Computed values

When C$_3$S$_8$ [P$\bar{1}$, triclinic] (at a pressure of 3 GPa) is calculated with MACE-MPA-0+D3(BJ) (machine-learned potential) (remark: without LO-TO splitting), the highest optical phonon frequency at Γ is 1417 cm⁻¹. When ordered Cd$_{0.5}$Zn$_{0.5}$S$_{0.25}$Se$_{0.75}$ [P3m1, trigonal] is calculated with PET-OMAD-S (machine-learned potential) (remark: without LO-TO splitting), the highest optical phonon frequency at Γ is 308 cm⁻¹. We ran PET-OMat-S (machine-learned potential) on FeNi$_2$Co$_2$Pt$_4$ [Cm, monoclinic] (remark: without LO-TO splitting) and found that its highest optical phonon frequency at Γ is 231 cm⁻¹. We ran SevenNet-0 (machine-learned potential) on Ce$_2$SnO [P4/nmm, tetragonal] (remark: without LO-TO splitting) and found that its highest optical phonon frequency at Γ is 271 cm⁻¹. Experimentally, CS2 (Cmce) at ambient pressure has a highest zone-centre phonon of 1530 cm⁻¹ (ATR infrared). We ran PBEsol+D3(BJ) on carbon bisulfide [Pnma, orthorhombic] (at a pressure of 2 GPa) (remark: without LO-TO splitting) and found that its highest optical phonon frequency at Γ is 1532 cm⁻¹. When TaNbW2 [Fm-3m] is calculated with vdW-DF2 (remark: without LO-TO splitting), the highest optical phonon frequency at Γ is 212 cm⁻¹. We ran PET-OMat-S (machine-learned potential) on Pd$_2$AuIn [P4$_2$/mmc, tetragonal] (remark: without LO-TO splitting) and found that its highest optical phonon frequency at Γ is 196 cm⁻¹. We ran rev-vdW-DF2 on orthorhombic mercury monoxide (uniaxial strain ε = +0.75% along [100]) (remark: without LO-TO splitting) and found that its highest optical phonon frequency at Γ is 551 cm⁻¹.